DFT results

Formula, Symmetry, Case, Method, Remark, Result, observed
BaSi2, P6/mmm, at 1.5 GPa, SevenNet-0 (machine-learned potential), without LO-TO splitting, top optical phonon 261 cm⁻¹, "BaSi2 (orthorhombic, Pnma): highest zone-centre phonon = 486 cm⁻¹ (film, Raman microscopy)"
10H-ZnS, P63mc, -1.5% uniaxial strain along [11-20], PET-OMat-S (machine-learned potential), -, "energy relative to the unstrained cell 1.282 meV/atom; uniaxial stress, positive in tension -1.386 GPa", -